{"compound": "rhombohedral Ag2Sb", "space_group": "R-3m", "method": "PET-OMAD-S (machine-learned potential)", "V/N [Å^3/atom]": 20.0}
{"compound": "monoclinic Sb2GaN3", "space_group": "Cm", "method": "PET-OMat-S (machine-learned potential)", "V/N [Å^3/atom]": 17.1}
{"compound": "rhombohedral MoCu5", "space_group": "R-3c", "system": "(0001) plane strained biaxially by +1.5%", "method": "DFT-LDA", "V/N [Å^3/atom]": 12.0}
{"compound": "MgCdSe2", "space_group": "R3m", "method": "DFT (PBE)", "V/N [Å^3/atom]": 28.3}
{"compound": "HoMnIn4", "space_group": "Pmma", "method": "DFT (PBE)", "V/N [Å^3/atom]": 23.1}
{"compound": "Si", "method": "DFT (PBE)", "V/N [Å^3/atom]": 20.4, "measured": "volume = 20.02 Å³/atom (300 K, diffraction)"}
{"compound": "wurtzite InSb", "system": "(0001) plane strained biaxially by +0.8%", "method": "DFT (PBE)", "V/N [Å^3/atom]": 37.0, "measured": "unstrained InSb (F-43m): volume = 34.12 Å³/atom (diffraction)"}
{"compound": "monoclinic ZrWAl6", "space_group": "C2/m", "system": "(001) plane strained biaxially by -1%", "method": "DFT (PBEsol)", "V/N [Å^3/atom]": 15.7}